Simulation summary

Calculations on Ba$_3$SnTi$_2$O$_9$ (space group P4/mmm) with rigid-ion Morse (force field) yield a mean atomic volume of 13.2 Å3/atom.

Measurements on TiCu (P4/mmm) find a volume of 14.08 Å³/atom (diffraction). With PBE, we obtain for TiCu (space group Amm2) a mean atomic volume of 14.6 Å3/atom.

With PBE, we obtain for Ti$_2$V$_2$AlN$_3$ (space group P6$_3$mc) (at 4 GPa) a mean atomic volume of 10.7 Å3/atom.

Calculations on Ru4GeSi3 (space group R3) with MACE-MPA-0 (machine-learned potential) yield a mean atomic volume of 13.6 Å3/atom.

Calculations on In4Se3S (space group P3m1) with PBE+D3(BJ) yield a mean atomic volume of 28.5 Å3/atom.

When Li2AgAl (F-43m) is measured, the volume is 16.00 Å³/atom (diffraction). Calculations on Li$_2$AgAl (space group Fm$\bar{3}$m) with PET-OMat-S (machine-learned potential) yield a mean atomic volume of 15.4 Å3/atom.

As measured, In2S3 (R-3c) has a volume of 21.83 Å³/atom (diffraction). Calculations on In2S3 (space group R-3c) with r2SCAN yield a mean atomic volume of 22.3 Å3/atom.

Calculations on bismuth antimonide (space group P2$_1$/m) (uniaxial [001] strain of -1%) with PBE+D3 yield a mean atomic volume of 33.3 Å3/atom.